According to HSE06 hybrid DFT, Ba2NiC2Te (space group P2/c, No. 13) has a calculated Eg (direct) of 1.16 eV.
At the r2SCANh level, Be3B14 (space group P1, No. 1) shows a magnetic moment of 0.0 μ_B/atom.
Experiment gives BiCdO2I (alloy, I4/mmm) a band gap of 2.52 eV (nanostructure, optical absorption edge). According to HSE06 hybrid DFT, BiCdO2I (space group P4mm) has a calculated Eg (direct) of 3.08 eV.
According to DFT (PBE), NaLiTe (space group P-62m, No. 189) has a formation enthalpy of -1.0 eV/atom.
According to DFT (PBE), Gd3ScS6 (space group P2_1/m, No. 11) has a crystal density of 5.55 g/cm³, an E_hull (compound itself excluded from the hull) of 29 meV atom⁻¹ and a cohesive energy (E_coh) of 5.39 eV/atom.
According to r2SCAN+rVV10, CsCr2F7 (space group Cmcm) has a magnetic moment of 0.0 μ_B/atom.
According to r2SCAN meta-GGA, Ho3In2 (space group I4/mcm, No. 140) (spin-paired calculation) (remark: 4f levels left out) has a calculated electronic band gap of 0.0 eV.
According to r2SCAN meta-GGA, Ga3PSe3 (space group Pc, No. 7) has a formation enthalpy of -0.6 eV/atom.
Experiment gives PtTe2 (P-3m1) a density of 10.16 g/cm³ (moncheite). At the vdW-DF-cx level, moncheite (PtTe2) shows a crystal density of 10.18 g/cm³ and an electronic density of states at the Fermi level N(EF) of 0.46 per eV per atom.
At the r2SCAN meta-GGA level, CsCaCo4P4 (space group P4/mmm, No. 123) shows a V/N of 18 Å3/atom.
At the r2SCAN meta-GGA level, La2In (space group P63/mmc) shows a largest atom-resolved magnetic moment of 0.39 μ_B and a spin polarization ratio at the Fermi energy (absolute value) of 60 %.
Experiment gives CoTiO3 (R-3) a volume of 10.31 Å³/atom (diffraction). According to r2SCAN+U+rVV10, ilmenite-type CoTiO3 has a V/N of 10 Å3/atom.